Calculations on Zr3NbMoWN6 [Cm] with PBEsol yield an atomic volume of 11 Å³ per atom.
Calculations on calcium sulfite (CaSO3) [Pnma] with PBE yield an atomic volume of 14 Å³ per atom.
Calculations on HfTiSi2O8 [I-4m2] with PBE+U yield an atomic volume of 11 Å³ per atom.
With PBEsol, we obtain for TaWMo [Fmm2] an atomic volume of 16 Å³ per atom.
With r2SCAN, we obtain for Sc5MnAl2C2 [I4/mmm] an atomic volume of 17 Å³ per atom.
With LDA, we obtain for Pb3Sn2Se2Te3 [C2] an atomic volume of 29 Å³ per atom.
Experiment gives NaCl (Fm-3m) a volume of 22.42 Å³/atom (295 K, diffraction). With PBEsol, we obtain for B1 sodium chloride an atomic volume of 22 Å³ per atom.
Calculations on Cu4BiP3S4 [Pm] with PBEsol yield an atomic volume of 19 Å³ per atom.
Experimentally, InN (P63mc) has a volume of 15.39 Å³/atom (diffraction). With r2SCAN, we obtain for B1 indium nitride an atomic volume of 13 Å³ per atom.
Experimentally, CdI2 (P3m1) has a volume of 35.47 Å³/atom (diffraction). With SevenNet-0+D3(BJ) (machine-learned potential), we obtain for 4H-cadmium iodide [P63mc] an atomic volume of 36 Å³ per atom.
Calculations on In3SbS4 [I-43m] with AM05 yield an atomic volume of 27 Å³ per atom.
Calculations on PdPt7Ge4Si4 [Cm] with LDA yield an atomic volume of 15 Å³ per atom.
With PBE, we obtain for Si2CGe [P3m1] an atomic volume of 16 Å³ per atom.
With PBEsol, we obtain for In3Ga2As5 [Imm2] an atomic volume of 26 Å³ per atom.
With MACE-MPA-0+D3(BJ) (machine-learned potential), we obtain for ZnCdBi4O12 [Pm] an atomic volume of 14 Å³ per atom.
Calculations on Pd4Ni2Sn3 [Amm2] with MACE-MPA-0 (machine-learned potential) yield an atomic volume of 16 Å³ per atom.
With SevenNet-0 (machine-learned potential), we obtain for BiRuO3 [R3c] (remark: doubtful: it relaxed to a cell whose proportions differ from the given one's by over 8%) an atomic volume of 13 Å³ per atom.
Calculations on Ta2NbSb [Ama2] with r2SCAN yield an atomic volume of 18 Å³ per atom.
Calculations on SnGeSi10 [Cm] with LDA yield an atomic volume of 21 Å³ per atom.
With r2SCAN+D3(BJ), we obtain for HfTiS4 [C2/c] an atomic volume of 21 Å³ per atom.
Calculations on YSc3Al2N6 [C2] with PBE yield an atomic volume of 11 Å³ per atom.
With PET-MAD-S 1.6 (machine-learned potential), we obtain for WCu [P4/nmm] an atomic volume of 14 Å³ per atom.
Calculations on Ru2GaP [P21] with PET-OMAD-S (machine-learned potential) yield an atomic volume of 13 Å³ per atom.
With PET-MAD-S 1.6 (machine-learned potential), we obtain for AgLiS [Cmcm] (remark: doubtful: it relaxed to a cell whose proportions differ from the given one's by over 8%) an atomic volume of 19 Å³ per atom.